First-principles data

Q: What does r²SCAN give for LaPbO [P4/nmm] (remark: doubtful)?
A: The density of states N(E) averaged over approximately EF ± 0.4 eV is 0.280 states/eV per atom.

Task: estimate the PBEsol result for Y₂LuInO [P4/mmm].
Answer: lowest zone-center optical phonon frequency (negative if imaginary) 98.37 cm⁻¹, phonon-limited basal-plane resistivity at 300 K 28.89 uOhm cm, phonon-limited electrical resistivity ρc at 300 K 30.77 uOhm cm and electron mean free path (EMFP) at 300 K 5.585 nm

Q: What does r2SCAN+D3(BJ) give for MgIn2S4 [I-42m]?
A: The calculated Eg is 2.2 eV.

Task: estimate the HSE06 result for SrAg₂O₂ [P3̄m1] (remark: without LO-TO splitting).
Answer: top zone-centre optical mode 367 cm⁻¹

Q: What does M06-SX give for BeMgZn₂S₄ [P4̄2m] (remark: doubtful: it includes the strain energy of another functional's geometry)?
A: The ΔE_mix vs. P4̄3m BeZn₃S₄ and P4̄3m BeMg₃S₄ is 5.689 meV/atom.

Task: estimate the r²SCAN result for CuSn₂ [Pnnm] (on the lattice of AuSn2).
Answer: mean nearest-neighbour (NN) spacing 2.722 Å and ⟨dNN⟩ (Cu site, 6-fold coordination) 2.732 Å

Q: What does r2SCAN+rVV10 give for CuPb₂As₃ [Cc]?
A: The calculated Eg is 0.0 eV.

Q: What does PBEsol give for aluminium phosphide (AlP) [P4₂/mnm] (+1.5% uniaxial strain along [001]) (remark: without LO-TO splitting)?
A: The top zone-centre optical mode is 454 cm⁻¹.

Task: estimate the PET-OMAD-S (machine-learned potential) result for Mg₃Pd₆Ag₂Au [C2/m].
Answer: shear sound speed (polycrystalline) 2.223 km s⁻¹ and θD from elastic constants 297.9 K

Task: estimate the HSE06 result for MoPt [Pmma] (-1% uniaxial strain along [001]).
Answer: density of states N(E) averaged over approximately EF ± 0.2 eV 0.414 states/eV per atom, average band velocity magnitude at EF 5.572 10⁵ m/s, energy relative to the unstrained structure 2.199 meV/atom and stress along the uniaxial loading direction (positive for tension) -4.723 GPa

Task: estimate the HSE06 result for CaMg₂Cd₂ [I4/mmm] (remark: without LO-TO splitting).
Answer: top zone-centre optical mode 237 cm⁻¹

Q: What does HSE06 give for NaAcSbH [P6̄m2] (+1% uniaxial strain along [0001])?
A: The calculated Eg is 1.3 eV.

Task: estimate the PBEsol result for LiScSSe [P3m1].
Answer: cell volume per atom 20 Å³/atom

Q: What does PBEsol give for Nb₃Al₂ [P4/mbm]?
A: The cell volume per atom is 17 Å³/atom.

Task: estimate the HSE06 result for Sr2PbO4-type cadmium orthostannate (+2.4% shear strain between [001] and [010]).
Answer: calculated Eg 2.1 eV

Task: estimate the PBEsol result for PdPt₃S₄ [C2/m].
Answer: formation enthalpy -0.2 eV atom⁻¹

Task: estimate the AM05 result for rock-salt SrO [Fm-3m].
Answer: orientationally averaged effective hole mass (harmonic average) 0.831 mₑ

Task: estimate the HSE06 result for HfIrCu [Cmcm] (-1.6% biaxial strain in the (010) plane).
Answer: cell volume per atom 16 Å³/atom

Q: What does LDA give for PdAgCu [P3m1]?
A: The cell volume per atom is 14 Å³/atom.

Task: estimate the HSE06 result for MgTi2Pt2 [Immm].
Answer: density of states N(E) averaged over approximately EF ± 0.2 eV 0.435 states/eV per atom, near-EF spin polarization -24.37 % and max. atomic spin moment ms 0.624 Bohr magnetons

Task: estimate the PBEsol result for SrCa2As2 [P-3m1] (+2.4% biaxial strain in the (0001) plane, other dimensions held) (remark: without LO-TO splitting).
Answer: top zone-centre optical mode 198 cm⁻¹

Q: What does WC give for MgLaCuP2 [P3m1]?
A: The orientationally averaged effective hole mass (harmonic average) is 0.390 mₑ.

Q: What does r2SCAN+D3(BJ) give for 2H-tungsten diselenide [P6₃/mmc] (+1.5% shear strain between [11-20] and [0001])?
A: The mean nearest-neighbour (NN) spacing is 2.528 Å, the minimum first-shell distance around Se is 2.528 Å and the longest Se–neighbour distance in the first coordination sphere is 2.529 Å.

Q: What does r2SCAN+SOC give for TiMoC [Pmn2₁]?
A: The cell volume per atom is 12 Å³/atom.

Q: What does SevenNet-l3i5 (machine-learned potential) give for Ta₂W₂Mo [I4mm] (+3% uniaxial strain along [100])?
A: The energy relative to the unstrained structure is 6.780 meV/atom and the stress along the uniaxial loading direction (positive for tension) is 4.191 GPa.

Task: estimate the DD-PBE0 result for Ag2PbO2 [C2/c] (-1.2% biaxial strain in the (010) plane).
Answer: calculated lowest direct bandgap 2.618 eV

Task: estimate the TASK result for CsAgI₂ [P4/nmm].
Answer: average electron effective mass 0.42 mₑ

Task: estimate the PBEsol+D3 result for indium(III) sulfide (In₂S₃) [R3̄c] (-3% biaxial strain in the (11-20) plane) (remark: without LO-TO splitting).
Answer: top zone-centre optical mode 370 cm⁻¹
Experimentally, unstrained In2S3 (tetragonal defect spinel, I41/amd) has a highest zone-centre phonon of 367 cm⁻¹ (Raman scattering).

Q: What does r²SCAN give for Sc₂TiRh₃ [P4/mmm]?
A: The density of states N(E) averaged over approximately EF ± 0.2 eV is 0.676 states/eV per atom, the polarization-averaged intraband plasma energy is 4.426 eV, the intraband plasma frequency ωp (E ∥ ab) is 3.906 eV, the intraband plasma energy for polarisation parallel to the c axis is 5.316 eV, the orientationally averaged ρλ figure of merit is 10.99 10⁻¹⁶ Ω m² and the product of resistivity and electron mean free path in the ab plane is 13.10 10⁻¹⁶ Ω m².

Task: estimate the N12 result for La₂SbTe [C2/m].
Answer: density of states N(E) averaged over approximately EF ± 0.4 eV 0.758 states/eV per atom

Q: What does HISS give for Cu2GeO2 [C2/c]?
A: The cell volume per atom is 13 Å³/atom.

Task: estimate the r²SCAN result for AlB₂N₂P [I4̄m2] (remark: without LO-TO splitting).
Answer: top zone-centre optical mode 957 cm⁻¹